Computed values

compound; symmetry; system; theory; volume [Å³/atom]; lab value
hexagonal SnPt; -; -; rSCAN; 20; volume = 19.81 Å³/atom (diffraction)
CuLu3O6; P-1; uniaxial [100] strain of +3%; MACE-MPA-0 (machine-learned potential); 12; -
6H hexagonal perovskite Ta2SrBa3O9; -; -; r2SCAN+D3(BJ); 16; volume = 16.35 Å³/atom (diffraction)
SnPb2STe2; Cm; -; PET-OMat-S (machine-learned potential); 32; -
SrBaSi4; Immm; -; DFT-r2SCAN; 24; -
inverse Heusler CoFe2Ge; -; -; AM05; 11; -
SnGeO4; P21/c; -; DFT-r2SCAN; 10; -
Zn2Mg2SSe3; R3m; -; r2SCAN+D3(BJ)+SOC; 23; -
Zr2ScN3; P-3m1; -; DFT-HSE06; 12; -
Ta6C5; C2/m; under biaxial strain of +2% in the (001) plane; DFT-PBEsol; 12; -
Au2Ga2SeTe3; C2; -; DFT-HSE06; 29; -
Al2TlCo3; P4/mmm; -; DFT-PBEsol; 13; -
Au2SbCuIn2; P-4m2; -; DFT-PBEsol; 22; -
TaLu3N4; Cmmm; -; PET-OMAD-S (machine-learned potential); 12; -
GaAlMg2As2O2; Pc; -; optPBE-vdW; 17; -
HfNb2RuN4; P3m1; -; DFT (LDA); 11; -